Calculated properties

bismuth manganite (BiMnO3) (R3) was studied in r2SCAN meta-GGA (remark: not the ground state), where its total magnetic moment per atom equals 0.2 μB per atom. When BiMnO3 (C2/c) is measured, the net moment is 0.78 μB/atom (at 5 K). Ni2AuAg (P2/m) was studied in DFT (PBEsol), where its total magnetic moment per atom equals 0.2 μB per atom. Within AM05, BiVSe4 (P-6m2) is found to have a total magnetic moment per atom of 0.1 μB per atom. RuCo7 (P4/mmm) was studied in WC, where its total magnetic moment per atom equals 1.2 μB per atom.